Calculated properties

Q: What does r2SCAN give for C$_3$O$_2$Y$_8$ (C2/m)?
A: The compression modulus is 85 GPa.

Q: What does r2SCAN give for intermetallic SrAg$_9$Zn$_2$ (I4$_1$/amd)?
A: The compression modulus is 82 GPa.

Q: What does r2SCAN give for HfSSi (P4/nmm)?
A: The compression modulus is 140 GPa.

Task: estimate the r2SCAN result for the titanium vanadium carbide TiV$_2$C$_2$ (Immm).
Answer: compression modulus 213 GPa

Q: What does r2SCAN give for intermetallic TiV$_4$W (F$\bar{4}$3m)?
A: The compression modulus is 203 GPa.

Task: estimate the r²SCAN+U result for the iron aluminum titanium oxide FeAlTiO$_5$ (Cm).
Answer: compression modulus 189 GPa

Task: estimate the r²SCAN+rVV10 result for BiB3O6 (C2).
Answer: compression modulus 55 GPa
Experimentally, BiB3O6 (C2) has a bulk modulus of 38 GPa (high-pressure powder XRD).

Q: What does r²SCAN+rVV10 give for intermetallic BaNi$_2$In$_9$ (P6/mmm)?
A: The compression modulus is 61 GPa.